Simulation summary

Al/ZnSe(001) Schottky contact
functional: r2SCAN with HSE06 band edges
remark: this method failed a lab check: a barrier's change between two contacts on one III–V crystal; this method failed a lab check: a barrier's change between two nitrides or other such compounds on Si or Ge
φ_Bn: 0.538 eV
φ_Bp: 1.75 eV
measured: Al on ZnSe: Schottky barrier for electrons 0.76 eV (300 K), Schottky barrier for holes 1.94 eV (interface Fermi level above valence band maximum)

lanthanum manganese silicide LaMn2Si2 (I4/mmm, No. 139)
functional: r2SCAN
volume per atom: 18.5 Å³ per atom
measured: volume 17.96 Å³/atom (diffraction)

Y6CN2 (C2/m)
functional: r2SCAN
volume per atom: 21.9 Å³ per atom

strontium gallium oxide Sr5Ga6O14 (P21/c, No. 14)
functional: r2SCAN
E_form: -2.56 eV/atom

film of Nb(110) on HfN(001) (rock salt type)
functional: r2SCAN+rVV10
W_sep: 3.18 J/m²
work of adhesion (lesser of the work of separation and twice the metal surface energy): 3.18 J/m²
Young–Dupré contact angle: 73.6 degrees
interfacial separation: 2.23 Å

R-3m RbSmS2(10-14) on P63/m LaBr3(10-10)
functional: r2SCAN+rVV10 with HSE06 band edges
remark: 4f levels left out
hole barrier from RbSmS2 into LaBr3: 1.13 eV
electron barrier from LaBr3 into RbSmS2: -0.183 eV

film of Pd(111) on SiO2(0001) (quartz structure)
functional: r2SCAN+rVV10
interfacial separation: 2.92 Å

tetragonal In(001)/tetragonal MoSi2(001)
functional: r2SCAN+rVV10
W_sep: 1.67 J/m²
d_min (film–substrate): 2.91 Å
contact potential difference (CPD): -0.646 eV

cubic CaF2(111)/cubic CdF2(111)
functional: r2SCAN+rVV10
W_sep: 1.20 J/m²
d_min (film–substrate): 2.34 Å
interface dipole (ID): -0.307 eV

Al0.1875Ga0.8125N/In0.0625Al0.9375N on In0.125Al0.875N(0001)
functional: HSE06 + SOC
electron barrier from Al0.1875Ga0.8125N into In0.0625Al0.9375N: 0.739 eV
calculated energy gap of Al0.1875Ga0.8125N: 3.62 eV
calculated energy gap of In0.0625Al0.9375N: 4.86 eV

Fm-3m Co2FeAl(111) on P63/mmc TlInS2(0001)
functional: r2SCAN+rVV10 with HSE06 band edges
remark: this method failed a lab check: a barrier's change between two metals on one substrate
φ_Bn: -0.407 eV
φ_Bp: 1.19 eV

film of rhombohedral CaCO3(21-34) on SiC(110) [F-43m]
functional: r2SCAN+rVV10 with HSE06 band edges
hole barrier from CaCO3 into SiC: -2.49 eV
electron barrier from SiC into CaCO3: 2.42 eV

cubic RbH(110)/tetragonal CdSnP2(110), coincidence cell 2
functional: r2SCAN+rVV10
W_sep: 1.07 J/m²
d_min (film–substrate): 1.83 Å
interface dipole (ID): -3.45 eV

hexagonal Ti(0001)/cubic YZn(111)
functional: r2SCAN+rVV10
W_sep: 3.01 J/m²
d_min (film–substrate): 2.71 Å
contact potential difference (CPD): 0.941 eV

cubic HoHg(111)/cubic Al(111)
functional: r2SCAN+rVV10
W_sep: 2.11 J/m²
d_min (film–substrate): 2.74 Å
contact potential difference (CPD): -1.41 eV

film of Na(110) on KBr(001) (rock salt type)
functional: r2SCAN+rVV10
remark: this method failed a lab check: a work of adhesion's change between two substrates
W_sep: 0.150 J/m²
work of adhesion (lesser of the work of separation and twice the metal surface energy): 0.154 J/m²
Young–Dupré contact angle: 114 degrees

tetragonal SnO(001)/cubic SrZrO3(100)
functional: r2SCAN+rVV10
W_sep: 0.431 J/m²
d_min (film–substrate): 3.34 Å
interface dipole (ID): 0.375 eV

film of trigonal MgCl2(0001) on rhombohedral KTbS2(10-14)
functional: r2SCAN+rVV10 with HSE06 band edges
remark: 4f levels left out
hole barrier from MgCl2 into KTbS2: -3.80 eV
electron barrier from KTbS2 into MgCl2: 0.0626 eV

PbI2/SnS bilayer
functional: r2SCAN+rVV10
interlayer binding energy per unit area: 12.2 meV Å⁻²
interlayer spacing: 3.56 Å
interfacial dipole shift: -0.0729 eV

monoclinic Al2O3(100)/orthorhombic Al4CO4(010)
functional: r2SCAN+rVV10
W_sep: 0.763 J/m²
d_min (film–substrate): 1.98 Å
interface dipole (ID): -0.569 eV

Fe3Ni12Zn intermetallic (P4/mmm, No. 123)
functional: r2SCAN
bulk modulus: 206 GPa

cubic Ag(100)/cubic SiC2N4(100)
functional: r2SCAN+rVV10
remark: this method failed a lab check: work of separation
W_sep: 1.01 J/m²

cubic HfIr3(100) on a cubic C(100) substrate
functional: r2SCAN+rVV10 with HSE06 band edges
remark: this method failed a lab check: a barrier's change between two metals on one substrate
φ_Bn: 4.48 eV
φ_Bp: 0.825 eV

I41/amd MoB(001) on Pm-3m SrZrO3(100)
functional: r2SCAN+rVV10 with HSE06 band edges
remark: this method failed a lab check: a barrier's change between two metals on one substrate
φ_Bn: 2.03 eV
φ_Bp: 2.82 eV

bilayer MgCl2 (space group 164)
functional: r2SCAN+rVV10
work of separation W_sep: 0.170 J/m²
tangential interface stiffness (K_t): 9.56 GPa/nm
z_min(upper-layer nuclei) − z_max(lower-layer nuclei): 3.11 Å

film of triclinic Ca2V2O7(001) on tetragonal GeO2(101)
functional: r2SCAN+rVV10 with HSE06 band edges
hole barrier from Ca2V2O7 into GeO2: -0.179 eV
electron barrier from GeO2 into Ca2V2O7: 0.581 eV

Al on InGaP2(001)
functional: r2SCAN
energy per unit interface area: 0.280 J/m²

cubic Pt(100)/W(100) [Pm-3n], coincidence cell 2
functional: r2SCAN+rVV10
W_sep: 6.09 J/m²
d_min (film–substrate): 2.43 Å
contact potential difference (CPD): 1.39 eV

Sb on AlSb(110)
functional: r2SCAN
energy per unit interface area: 0.487 J/m²

trigonal GeO2(10-10)/hexagonal WSe2(0001)
functional: r2SCAN+rVV10
W_sep: 0.265 J/m²
d_min (film–substrate): 3.06 Å
interface dipole (ID): 0.311 eV

Fd-3m ZnGa2O4(110) on P-62m SrP(10-10)
functional: r2SCAN+rVV10
W_sep: 1.97 J/m²
d_min (film–substrate): 2.33 Å
interface dipole (ID): 1.87 eV

tetragonal Sn(101)/hexagonal Ti2AlN(0001), coincidence cell 2
functional: r2SCAN+rVV10
W_sep: 3.17 J/m²
d_min (film–substrate): 2.82 Å
contact potential difference (CPD): -0.769 eV